Task: estimate the GGA-PBEsol result for Cs1 F6 Rb2 Sb1 in #146.
Answer: calculated band gap 4.3 eV

Q: What does r2SCAN meta-GGA give for Ba1 In2 Te4 in #125 (remark: doubtful)?
A: The mean electron mass is 0.27 m_e.

Q: What does r2SCAN meta-GGA give for Ag1 Te2 Y1 in #160?
A: The density is 5.112 g/cm³, the mean distance to the nearest neighbour is 2.847 Å, the lattice constant a is 4.760 Å, the lattice constant c is 22.45 Å and the mean distance from the Y site to its 4 nearest neighbours is 2.964 Å.
Experimentally, Ag1 Te2 Y1 (trigonal, CuScS2 type, P3m1) has a density of 6.6 g/cm³ (X-ray).

Q: What does HSE06 hybrid DFT give for RuNi7 in Fm-3m (remark: without LO-TO splitting)?
A: The top optical phonon is 284 cm-1.

Q: What does HSE06 hybrid DFT give for Ba2 O1 S3 Ti1 in #71 (on the lattice of Ba2HfOS3)?
A: The calculated band gap is 1.8 eV.

Task: estimate the GGA-PBEsol result for Mo1 N1 Nb1 in #157.
Answer: lowest optical phonon at the zone centre (negative if imaginary) 133.1 cm⁻¹, resistivity from phonons at 300 K (in the basal plane) 75.06 μΩ cm, resistivity from phonons at 300 K (along c) 49.59 μΩ cm, electron-phonon coupling constant λ 0.766 and electrons' mean free path at 300 K 2.221 nm

Q: What does HSE06 hybrid DFT give for Nb1 W3 in #71 (at 2 GPa)?
A: The lowest optical phonon at the zone centre (negative if imaginary) is 159.7 cm⁻¹.

Task: estimate the GGA-PBEsol result for Cd1 Mg3 S3 Se1 in #25.
Answer: energy of formation -1.2 eV/atom

Task: estimate the r2SCAN meta-GGA result for Hf1 O6 Pb2 Zr1 in #1 (at 3 GPa) (remark: without LO-TO splitting).
Answer: top optical phonon 799 cm-1

Task: estimate the SevenNet-l3i5 (machine-learned potential) result for Al1 In4 N5 in #44 (+1.2% uniaxial strain along [010]).
Answer: volume 15 Å³/atom

Task: estimate the GGA-PBEsol result for In1 Ir1 Ru1 Ti1 in #216.
Answer: bulk modulus 227 GPa

Task: estimate the PET-OMAD-S (machine-learned potential) result for θ-Al2O3 (+2.4% uniaxial strain along [100], other dimensions held).
Answer: energy relative to the unstrained cell 4.469 meV/atom and uniaxial stress, positive in tension 6.173 GPa

Q: What does r2SCAN meta-GGA give for CsNaMg2As2 in P4mm (remark: doubtful)?
A: The static permittivity is 12.

Q: What does DFT-LDA give for Li1 N1 Pd1 Sr2 in #123?
A: The energy of formation is -0.6 eV/atom.

Task: estimate the WC result for Al2 In1 Sr1 Zn1 in #44 (on the lattice of SrZnInGa2).
Answer: density of states within about 0.2 eV of the Fermi level 0.281 states/eV per atom

Q: What does LDA (VWN) give for Co4HfZrGe4 in Cmmm (remark: doubtful: it includes the strain energy of another functional's geometry)?
A: The energy of mixing from Co2ZrGe2 and Co2HfGe2 in the I4/mmm structure is 0.066 meV/atom.

Task: estimate the AM05+SOC result for B20 MnSi.
Answer: density of states within about 0.2 eV of the Fermi level 0.737 states/eV per atom, largest spin moment on one atom 1.027 μB and largest orbital moment on one atom, in size 0.024 μB
When it is measured, the ordered moment is 0.4 μB (B20, for Mn, approximate, helical ordered state).

Task: estimate the GGA-PBEsol result for Au2 Cs3 P2 Rb1 in #6 (+3% biaxial strain in the (001) plane).
Answer: energy relative to the unstrained cell 2.498 meV/atom and mean in-plane stress, positive in tension 0.380 GPa

Task: estimate the DFT-LDA result for InGa4As2P3 in R3m.
Answer: energy of formation -0.3 eV/atom

Q: What does rigid-ion Morse (force field) give for Al2 O4 Sr1 in #5 (+0.75% biaxial strain in the (010) plane)?
A: The volume is 13 Å³/atom.
Experiment gives unstrained Al2 O4 Sr1 (P21) a volume of 13.71 Å³/atom (diffraction).

Q: What does r2SCAN meta-GGA give for L1₂-ordered Pt3Ag?
A: The density of states within about 0.2 eV of the Fermi level is 0.855 states/eV per atom, the Drude plasma energy (mean over directions) is 6.536 eV and the resistivity times mean free path, ρλ (mean over directions) is 7.023 10⁻¹⁶ Ω m².

Task: estimate the LDA+SOC result for Ga1 Ge1 Mn1 in #129.
Answer: calculated band gap 0.0 eV

Task: estimate the DFT-LDA result for Au2 Rb2 S1 Se1 in #38.
Answer: volume 28 Å³/atom

Q: What does GGA-PBEsol give for Ga3 La1 Zn1 in #107 (remark: without LO-TO splitting)?
A: The top optical phonon is 234 cm-1.

Task: estimate the HISS result for Cr1 O6 Pb2 Sb1 in #12.
Answer: largest spin moment on one atom 2.616 μB

Q: What does DFT-LDA give for Br6 Cs2 Li1 Sb1 in #225?
A: The volume is 31 Å³/atom.

Task: estimate the HSE12s result for O4 Sn3 in #14 (-1% uniaxial strain along [001]).
Answer: calculated smallest direct gap 2.678 eV

Task: estimate the rev-vdW-DF2 result for As1 Cu3 Mg2 in #166.
Answer: density of states within about 0.2 eV of the Fermi level 0.272 states/eV per atom

Task: estimate the DFT-LDA result for Co6 Lu1 Sc1 Ti4 in #139 (remark: doubtful: it includes the strain energy of another functional's geometry).
Answer: energy of formation -0.4 eV/atom

Task: estimate the BEEF-vdW result for Mo6 Nb1 Ta1 in #123.
Answer: volume 16 Å³/atom

Q: What does PBEsol+D3(BJ) give for Cl1 F4 N1 O1 in #108 (remark: without LO-TO splitting)?
A: The top optical phonon is 2104 cm-1.

Q: What does r2SCAN meta-GGA give for Se3 Sn1 Te1 Zn3 in #6 (remark: without LO-TO splitting)?
A: The top optical phonon is 224 cm-1.